First-principles data

At the r²SCAN level, chalcopyrite CuGaS₂ (+0.75% biaxial strain in the (001) plane) shows a ΔE vs. the undeformed cell of 0.676 meV per atom and a mean in-plane stress σ∥ (positive = tensile) of 0.766 GPa. At the HSE12s level, AlNbO₄ (space group I4₁md) (+0.75% shear strain between [001] and [100]) shows a calculated minimum vertical band gap of 4.057 eV, a ΔE vs. the undeformed cell of 0.238 meV per atom and a shear stress τ of 1.002 GPa. According to HSE06+D3(BJ), RaGa₂Br₆ (space group R3) (remark: doubtful) has an orientationally averaged effective hole mass (harmonic average) of 2.285 m0. According to PET-OMat-S (machine-learned potential), CaNi₄GeP₂ (space group P4/mmm) has a volume of 14.0 Å³/atom. At the GGA-PBEsol level, MgPb4Se2Te3 (space group R3m) shows a CBM effective mass of 0.55 m0. At the GGA-PBEsol level, ordered Sc₀.₅Al₀.₅N (space group I4₁/amd) (-1.5% biaxial strain in the (110) plane) (remark: without LO-TO splitting) shows a maximum zone-center phonon frequency (no LO-TO splitting) of 676 cm-1. At the LDA (VWN) level, VAu4 (space group I4/mmm) shows a N(E) within ~0.2 eV of EF of 0.650 states/eV per atom. At the LDA (VWN) level, ordered PtSe₁.₅Te₀.₅ (space group P3m1) shows a N(E) within ~0.2 eV of EF of 0.312 states/eV per atom. At the Stillinger-Weber (force field) level, Hg3Zn3Se3STe2 (space group Cm) shows a vt (polycrystal) of 1.856 km/s and a Debye characteristic temperature from elastic data of 207.4 K. According to HSE, Pd₃Cu (space group Pmm2) has a volume of 14.4 Å³/atom. According to DD-r²SCANH, wurtzite GaN (space group P63mc) (-2% biaxial strain in the (10-10) plane) has a calculated minimum vertical band gap of 3.728 eV. As measured, unstrained GaN (P63mc) has a band gap of 3.34 eV. At the rev-vdW-DF2 level, 1T-HfS₂ (space group P-3m1) (+0.75% biaxial strain in the (0001) plane) shows a volume of 22.2 Å³/atom. According to GGA-PBEsol, Rb₂NbSeCl₅ (space group I4mm) has a static relative permittivity of 9.9. According to GGA-PBEsol, Mg₂HgO₃ (space group P4/nmm) has a calculated E_gap of 0.00 eV. According to rVV10, ZrNbSe4 (space group P2/m) (remark: without LO-TO splitting) has a maximum zone-center phonon frequency (no LO-TO splitting) of 262 cm-1. According to GGA-PBEsol, MgPbP₂ (space group I-42d) has an elastic constant C13 of 44.45 GPa, an elastic constant C33 of 73.03 GPa, an elastic constant C44 of 31.42 GPa, a polycrystalline Poisson's ratio ν (Hill average) of 0.319, a polycrystalline longitudinal elastic wave velocity vl of 4.215 km/s and a vt (polycrystal) of 2.174 km/s.